Computed values

BiCaBa2P (space group P-6m2) by DFT-r2SCAN -> E<sub>f</sub> -1.0 eV atom⁻¹
Zn<sub>3</sub>F<sub>7</sub> (space group Cmmm, No. 65), wavelength: 633, thickness: 10 by DFT-PBEsol -> plasma energy (minimum over polarisation directions) 0.62 eV, photon-energy span of the optically clear window above the lowest-lying plasmon mode 4.12 eV, R at 633 nm 42 %, −ε<sub>1</sub>/ε<sub>2</sub> at 633 nm 0.00, lightness in CIE L*a*b* colour space 55, redness (a*) 19
Tl<sub>4</sub>SrV<sub>2</sub>O<sub>8</sub> (space group I4<sub>1</sub>/a, No. 88) by r2SCAN+rVV10 (remark: without LO-TO splitting) -> ω<sub>max</sub>(Γ) 854 1/cm
CaIn<sub>5</sub>N<sub>2</sub> (space group P-3m1, No. 164) by r2SCAN+rVV10 -> crystallographic density D<sub>x</sub> 6.70 g/cm3, formation energy ΔE<sub>cp</sub> relative to the most competing phases 25 meV per atom, crystal binding energy relative to isolated atoms 3.50 eV atom⁻¹, D(E<sub>F</sub>) 0.14 per eV per atom
ZnCs2GeS4 (space group C2) by DFT-HSE06 -> computed lowest direct bandgap 4.10 eV
CsSn<sub>2</sub>I<sub>5</sub> (space group I4/mcm, No. 140) by DFT-HSE06 -> computed lowest direct bandgap 2.35 eV
SiCN (space group Pbcn, No. 60) by r2SCAN+rVV10 with independent particles and HSE06's gap, at long wavelengths -> independent-particle birefringence Δn in the long-wavelength limit 1.011, static refractive index in the independent-particle approximation 2.32
Ruddlesden-Popper Ba2ZrO4 (space group I4/mmm) by HSE06+D3 -> computed lowest direct bandgap 4.84 eV, crystallographic density D<sub>x</sub> 6.25 g/cm3, formation energy ΔE<sub>cp</sub> relative to the most competing phases -7 meV per atom
Pd<sub>2</sub>Te<sub>4</sub>Se<sub>3</sub> (space group P3m1, No. 156) by r2SCAN+rVV10 -> E<sub>f</sub> -0.2 eV atom⁻¹
C-type yttria by evGW0 -> computed band gap 6.4 eV; vs measured: optical gap 5.61 eV (polycrystal, Tauc analysis of the UV absorption edge)
In<sub>2</sub>O<sub>2</sub>IBr (space group Pmm2, No. 25) by r2SCAN+rVV10 -> volume per atom 23 Å^3/atom
Sr2CaPbO4 (space group Fmm2) by DFT-r2SCAN -> volume per atom 17 Å^3/atom
SbAs<sub>3</sub>Te<sub>6</sub> (space group P3m1, No. 156) by optB86b-vdW -> total magnetic moment per atom 0.0 μB/atom
Th<sub>2</sub>PON (space group P3m1, No. 156) by DFT-HSE06 -> volume per atom 19 Å^3/atom
BAsO3 (space group Cc) by DFT-HSE06 -> computed band gap 6.1 eV
Cs<sub>2</sub>Pb<sub>2</sub>Si<sub>4</sub>O<sub>11</sub> (space group C2/m, No. 12) by r2SCAN, of the electrons alone, at long wavelengths -> index of refraction 1.683, Δn 0.052
lanthanum niobate (space group P2<sub>1</sub>, No. 4) by DFT-r2SCAN -> ε<sub>elec</sub> from r2SCAN 4.97
TmZn3 (space group Pnma) by DFT-r2SCAN -> crystallographic density D<sub>x</sub> 8.70 g/cm3, formation energy ΔE<sub>cp</sub> relative to the most competing phases -10 meV per atom, D(E<sub>F</sub>) 0.41 per eV per atom
Na<sub>3</sub>Dy<sub>2</sub>(BO<sub>3</sub>)<sub>3</sub> (space group Amm2, No. 38) by DFT-r2SCAN -> crystallographic density D<sub>x</sub> 5.07 g/cm3, formation energy ΔE<sub>cp</sub> relative to the most competing phases 11 meV per atom
cotunnite-type lead(II) bromide (space group Pnma, No. 62) by DFT-HSE06 -> computed lowest direct bandgap 4.18 eV; vs measured: band gap 4.1 eV (8 K, two-photon excitation spectroscopy)
MgGa<sub>4</sub>N<sub>4</sub> (space group R3m, No. 160) by DFT-HSE06 -> total magnetic moment per atom 0.0 μB/atom
WSeBr<sub>4</sub> (space group Cm, No. 8) by r2SCAN+rVV10 -> crystallographic density D<sub>x</sub> 5.40 g/cm3, formation energy ΔE<sub>cp</sub> relative to the most competing phases 70 meV per atom, crystal binding energy relative to isolated atoms 3.29 eV atom⁻¹
rubidium hexafluorobromate(V) (space group R-3m, No. 166) by r2SCAN with independent particles and HSE06's gap -> high-frequency dielectric constant ε<sub>∞</sub> in the independent-particle approximation 2.88, reciprocal dispersive power 22.5, difference in optical absorption threshold between polarizations 0.00 eV, absorption coefficient at 589 nm 0.00 per μm
MoTeSe (space group P-3m1, No. 164) by r2SCAN+D4 -> closest approach in energy of the top valence band to the next lower band around the VBM 0.68 eV, effective hole mass m<sub>h</sub>* along the direction of smallest mass 0.84 m_e, splitting between the top two valence bands at the VBM 1.08 eV, avg. intralayer hole eff. mass 0.84 m_e
Na3SbS4 (space group I-43m) by DFT-r2SCAN -> static dielectric constant κ 15
LaN<sub>2</sub> (space group C2/c, No. 15) by DFT-r2SCAN -> volume per atom 15 Å^3/atom
Th2RhAu (space group Fm-3m) by DFT-r2SCAN -> crystallographic density D<sub>x</sub> 13.15 g/cm3, formation energy ΔE<sub>cp</sub> relative to the most competing phases 233 meV per atom, crystal binding energy relative to isolated atoms 5.79 eV atom⁻¹, D(E<sub>F</sub>) 0.95 per eV per atom
NaMgBO<sub>3</sub> (space group C2/c, No. 15) by r2SCAN+rVV10 -> volume per atom 10 Å^3/atom; vs measured: volume 10.02 Å³/atom (295 K, diffraction)
alpha-TiNI (space group Pmmn) by r2SCAN+rVV10 -> total magnetic moment per atom 0.0 μB/atom
potassium azide (space group P2/m, No. 10) by DFT-r2SCAN -> E<sub>f</sub> -0.2 eV atom⁻¹; vs measured: KN3 (I4/mcm): formation enthalpy -0.33 kcal/mol
BaZnInPb<sub>2</sub> (space group I4mm, No. 107) by DFT-r2SCAN -> total magnetic moment per atom 0.0 μB/atom
BaAgAu (space group P-6m2, No. 187) by DFT-r2SCAN -> volume per atom 29 Å^3/atom